Computed values

orthorhombic TiAg2STe2 (Cmc2_1, orthorhombic)
functional: HSE06 hybrid DFT
remark: doubtful: a reported test of magnetic order or of stability may not show what is said of it
volume: 24 Å³ per atom

trigonal Ge2NiF6 (P-3, trigonal)
functional: DFT-LDA
highest spin moment of any atom: 1.635 Bohr magnetons
harmonic mean of the directional hole effective masses: 4.643 m_0

CaBiSe3 (C2/m)
functional: r2SCAN meta-GGA
remark: doubtful: two programs disagree under PBEsol
harmonic mean of the directional hole effective masses: 0.471 m_0

cubic GaCoHfMg (F-43m, cubic)
functional: SevenNet-l3i5 (machine-learned potential)
volume: 16 Å³ per atom

monoclinic CuAlCl4 (cuprous aluminum tetrachloride) (C2, monoclinic)
functional: r2SCAN meta-GGA
volume: 25 Å³ per atom
lab value: CuAlCl4 (Pna21): volume 25.06 Å³/atom (293 K, diffraction)

tetragonal Ag3Sc2 (I4/mmm, tetragonal), P = 10 GPa
functional: HSE06 hybrid DFT
computed energy band gap: 0.0 eV

cubic Al2RhIr (Fm-3m, cubic)
functional: MS1
density of states within about 0.2 eV of the Fermi energy: 0.307 states/eV per atom
mean Fermi speed: 4.437 10⁵ m/s

NbSn2S2Se4 (P3m1)
functional: rVV10+SOC
density of states within about 0.2 eV of the Fermi energy: 0.360 states/eV per atom

MgGa2Se3Te (P1)
functional: TASK
harmonic mean of the directional hole effective masses: 0.544 m_0

tetragonal Cu4Al2Ca (I4/mmm, tetragonal)
functional: DFT (PBEsol)
electrical resistivity at 300 K: 10 μΩ cm

LaLu3Te4F4 (Imm2)
functional: DFT-LDA
remark: doubtful: it includes the strain energy of another functional's geometry
heat of formation: -2.6 eV atom⁻¹

CS2 (C2/c)
functional: rVV10
lowest optical-branch frequency at the BZ center (negative for an imaginary mode): 62.50 cm-1

monoclinic CoAuNa2O4 (Cm, monoclinic)
functional: HSE06 hybrid DFT
magnetic moment: 0.0 μB per atom

AuAgIn4 (P4/mmm)
functional: r2SCAN meta-GGA
density of states within about 0.4 eV of the Fermi energy: 0.322 states/eV per atom
Γ-point frequency of the computational cell's topmost phonon branch: 153.4 cm-1

orthorhombic copper germanate, (001)-plane biaxial strain: +0.5%
functional: PBEsol+DMFT
remark: not the ground state
long-time d-shell moment in the paramagnet (maximum over sites): 0.863 Bohr magnetons
largest equal-time local magnetic moment of any d shell: 0.941 Bohr magnetons

V6Mo3MnCr2 (Cmmm)
functional: HSE06 hybrid DFT
density of states within about 0.4 eV of the Fermi energy: 0.586 states/eV per atom
Γ-point frequency of the computational cell's topmost phonon branch: 355.4 cm-1
mixing energy relative to V2MoCr and V2MoMn in the P4/mmm structure: -5.292 meV per atom

cubic Ir7Rh (Fm-3m, cubic)
functional: r2SCAN meta-GGA
lowest optical-branch frequency at the BZ center (negative for an imaginary mode): 110.9 cm-1

orthorhombic Be2PN3 (Cmc2_1, orthorhombic), P = 10 GPa
functional: DFT (PBEsol)
total (electronic + ionic) dielectric constant: 8

tetragonal W2V5Ta (I4/mmm, tetragonal)
functional: HSE06 hybrid DFT
heat of formation: 0.0 eV atom⁻¹

TiPtAl2 (P4/mmm)
functional: DFT (PBEsol)
volume: 15 Å³ per atom

orthorhombic AlGaCuHf (Pmmm, orthorhombic)
functional: DFT-LDA
density of states within about 0.2 eV of the Fermi energy: 0.326 states/eV per atom
mean Fermi speed: 6.446 10⁵ m/s

cubic CdNaCl3 (Pm-3m, cubic)
functional: HSE06 hybrid DFT
computed Eg^dir: 4.249 eV

triclinic IBr3 (P-1, triclinic), P = 2 GPa
functional: rVV10
lowest optical-branch frequency at the BZ center (negative for an imaginary mode): 43.21 cm-1

tetragonal Cu2CoPbO4 (P4/mmm, tetragonal)
functional: DFT (PBEsol)
lowest optical-branch frequency at the BZ center (negative for an imaginary mode): 31.68 cm-1

In5As3Sb2 (I-4m2)
functional: DFT (PBEsol)
remark: without LO-TO splitting
ω_max(Γ): 208 cm-1

tetragonal Al2Pd3 (I4/mmm, tetragonal)
functional: PET-OMAD-S (machine-learned potential)
volume: 14 Å³ per atom

cubic Nb3HfCN3 (Pm-3m, cubic)
functional: r2SCAN meta-GGA
heat of formation: -1.2 eV atom⁻¹

rock-salt CaO (Fm-3m)
functional: MACE-MPA-0+D3(BJ) (machine-learned potential)
heat of formation: -3.2 eV atom⁻¹
lab value: formation enthalpy -635.1 kJ/mol, or -3.291 eV/atom (cubic, 298 K)

4H-zinc sulfide
functional: r2SCAN meta-GGA
unit-cell edge length a: 3.808 angstrom
unit cell dimension c: 12.46 angstrom
calculated density: 4.137 g cm⁻³
average nearest-neighbor distance ⟨dNN⟩: 2.333 angstrom
shortest bond length from Zn to its first coordination sphere: 2.332 angstrom
largest Zn–ligand distance in the first coordination shell: 2.338 angstrom
lab value: a = 3.82, c = 12.48 Å (4H); ZnS (phase not stated): density 4.102 g/cm³

orthorhombic YSeI (Pmmn, orthorhombic), (001)-plane biaxial strain: -2%
functional: r2SCAN+D3(BJ)
volume: 35 Å³ per atom

tetragonal TiBaN2 (P4/nmm, tetragonal)
functional: SevenNet-0 (machine-learned potential)
volume: 16 Å³ per atom

orthorhombic ordered AlP0.5Sb0.5 (Pmc2_1, orthorhombic)
functional: r2SCAN meta-GGA
lowest optical-branch frequency at the BZ center (negative for an imaginary mode): 58.27 cm-1
κl,avg (300 K): 32.23 W/m·K
isotropic average of the lattice thermal conductivity tensor at room temperature in the absence of isotopic disorder: 32.76 W/m·K